{"compound": "ordered Sn0.5Si0.5O2", "space_group": "Pc, monoclinic", "method": "MACE-MPA-0+D3(BJ) (machine-learned potential)", "mean atomic volume [Å³ per atom]": 16}
{"compound": "ordered Ta0.5Nb0.5P", "space_group": "Pmm2, orthorhombic", "method": "GGA-PBEsol", "mean atomic volume [Å³ per atom]": 15}
{"compound": "CuPt-ordered Ga2PAs", "space_group": "R3m", "method": "GGA-PBE", "mean atomic volume [Å³ per atom]": 22}
{"compound": "VNiSi (vanadium nickel silicide)", "space_group": "F-43m, cubic", "method": "PET-OMat-S (machine-learned potential)", "mean atomic volume [Å³ per atom]": 14}
{"compound": "In2AsP", "space_group": "P3m1", "method": "PET-OMAD-S+D3(BJ) (machine-learned potential)", "mean atomic volume [Å³ per atom]": 26}
{"compound": "β-Si3N4", "method": "GGA-PBE", "mean atomic volume [Å³ per atom]": 11, "experiment": "volume 10.40 Å³/atom (295 K, diffraction)"}
{"compound": "ordered Hf0.6Zr0.4S2", "space_group": "C2/m, monoclinic", "method": "MACE-MPA-0+D3(BJ) (machine-learned potential)", "mean atomic volume [Å³ per atom]": 22}
{"compound": "ordered Zr0.5Ti0.5O2", "space_group": "Pc, monoclinic", "method": "r²SCAN", "mean atomic volume [Å³ per atom]": 11}
{"compound": "K4MgNi3F12 (potassium magnesium nickel fluoride)", "space_group": "Im-3m, cubic", "method": "r²SCAN", "remark": "not the ground state", "mean atomic volume [Å³ per atom]": 13}
{"compound": "In2Ga2MgCdO8", "space_group": "Cm, monoclinic", "method": "DFT-LDA", "mean atomic volume [Å³ per atom]": 12}
{"compound": "β-Cu2HgI4", "space_group": "I-42m", "method": "MACE-MPA-0 (machine-learned potential)", "mean atomic volume [Å³ per atom]": 35, "experiment": "volume 32.45 Å³/atom (diffraction)"}
{"compound": "intermetallic CoAl2", "space_group": "P-3m1, trigonal", "method": "MEAM (force field)", "remark": "doubtful: it relaxed to a cell whose proportions differ from the given one's by over 8%", "mean atomic volume [Å³ per atom]": 14}
{"compound": "TaTiC2 (tantalum titanium carbide)", "space_group": "P4/mmm, tetragonal", "method": "PET-MAD-S 1.6 (machine-learned potential)", "mean atomic volume [Å³ per atom]": 11}
{"compound": "Mo2CoS4 (molybdenum cobalt sulfide)", "space_group": "C2/m, monoclinic", "method": "PET-OMAD-S (machine-learned potential)", "mean atomic volume [Å³ per atom]": 15, "experiment": "volume 15.82 Å³/atom (diffraction)"}
{"compound": "rocksalt ZnO", "space_group": "Fm-3m, cubic", "method": "GGA-PBE", "mean atomic volume [Å³ per atom]": 10, "experiment": "ZnO (P63mc): volume 11.80 Å³/atom (diffraction)"}
{"compound": "In4GaSbAs4", "space_group": "Imm2", "method": "GGA-PBEsol", "mean atomic volume [Å³ per atom]": 28}
{"compound": "CdHgSSe", "space_group": "P3m1, trigonal", "method": "r²SCAN", "mean atomic volume [Å³ per atom]": 28}
{"compound": "ordered Ga0.2Al0.8As", "space_group": "I-4, tetragonal", "method": "GGA-PBEsol", "mean atomic volume [Å³ per atom]": 23}
{"compound": "SiPb", "space_group": "P63mc, hexagonal", "method": "GGA-PBE", "mean atomic volume [Å³ per atom]": 31}
{"compound": "intermetallic NiAl2In", "space_group": "P2/m, monoclinic", "method": "PET-OMat-S (machine-learned potential)", "mean atomic volume [Å³ per atom]": 17}
{"compound": "intermetallic HfSn", "space_group": "R-3m, rhombohedral", "method": "PET-MAD-S 1.6 (machine-learned potential)", "mean atomic volume [Å³ per atom]": 22, "experiment": "HfSn (P213): volume 21.88 Å³/atom (diffraction)"}
{"compound": "Cd6Te5S", "space_group": "P31m, trigonal", "method": "GGA-PBEsol", "mean atomic volume [Å³ per atom]": 32}
{"compound": "ordered Mg0.5Zn0.5O", "space_group": "P-4m2, tetragonal", "method": "MACE-MPA-0 (machine-learned potential)", "mean atomic volume [Å³ per atom]": 12}
{"compound": "YNbO4 (yttrium niobium oxide)", "space_group": "P2/c, monoclinic", "method": "GGA-PBEsol", "mean atomic volume [Å³ per atom]": 12, "experiment": "YNbO4 (C2/c): volume 12.22 Å³/atom (diffraction)"}